According to DFT (r2SCAN), tetragonal Ti9GaAl2 (space group P4/mmm, tetragonal) has a states at the Fermi level of 0.88 per eV per atom.

At the r2SCAN+rVV10 level, monoclinic antimony oxychloride (space group C2/m, monoclinic) shows a volume of 24 Å³/atom. Experimentally, SbOCl (P21/c) has a volume of 22.66 Å³/atom (diffraction).

At the DFT (r2SCAN) level, LaPd8In2 (space group C2/m) shows a unscreened plasma energy of free electrons of 3.83 eV, a least unscreened plasma energy over polarisations of 3.45 eV, a plasmonic quality −ε1/ε2 at 633 nm of 0.12, a sunlight absorbed by an opaque piece of 40 %, a daylight through a 10 nm film of 26 % and a width of hyperbolic range of 0.00 eV.

At the r2SCAN+rVV10 level, triclinic C16H16N4O (space group P-1, triclinic) shows a formation energy of 0.0 eV/atom.